At the DD-RSH-CAM level, Ba2CaB2Te2Se4 [P-1] shows a computed band gap of 2.49 eV.
At the r2SCAN level, tetragonal SnTa3 [P4/mmm] shows a formation energy of -0.02 eV per atom.
According to PBEsol, TiSe [P63/mmc] (-1% uniaxial strain along [0001]) has a volume of 16.5 Å³ per atom. As measured, unstrained TiSe (P63/mmc) has a volume of 17.06 Å³/atom (diffraction).
At the r2SCAN level, orthorhombic Ga5P4As [Imm2] shows a longitudinal speed of sound in a polycrystal of 6.045 km/s, a transverse speed of sound in a polycrystal of 3.590 km/s and an elastic Debye temperature of 430.9 K.